First-principles data

rutile CrO₂ (P4₂/mnm, No. 136) by LAK => lattice constant a 4.441 Å, lattice constant c 2.948 Å [experiment: a = 4.41 Å]
willemite-type Zn₂GeO₄ by HSE06 => energy of formation -1.67 eV per atom
EuZn₂P₂ (P-3m1, No. 164) by vdW-DF-cx => computed band gap 0.00 eV
fluorite-type LuH₂ by r2SCAN+D4 => lattice constant a 4.967 Å [experiment: a = 5.033 Å (cubic fluorite-type, powder)]